Computed values

GaSe, 2D slab, -3% in-plane uniaxial strain perpendicular to the shortest lattice vector | r2SCAN+D3(BJ)-ATM | lowest zone-center optical phonon frequency (negative if imaginary): 57.14 cm⁻¹
tetragonal In2AsBi (space group P-4m2) | PET-MAD-S 1.6 (machine-learned potential) | lowest zone-center optical phonon frequency (negative if imaginary): 25.86 cm⁻¹
cubic SrTiO3 (space group Pm-3m), +3% biaxial strain in the (001) plane, other dimensions held | DFT (PBEsol) | lowest zone-center optical phonon frequency (negative if imaginary): -230.3 cm⁻¹ | average ε_∞: 6.499 [measured: unstrained SrTiO3 (Pm-3m): electronic permittivity 5.8 (powder, infrared reflectivity fit)]
trigonal Se (space group P3121), under biaxial strain of -0.75% in the (0001) plane | PBE+D3(BJ) | lowest zone-center optical phonon frequency (negative if imaginary): 128.9 cm⁻¹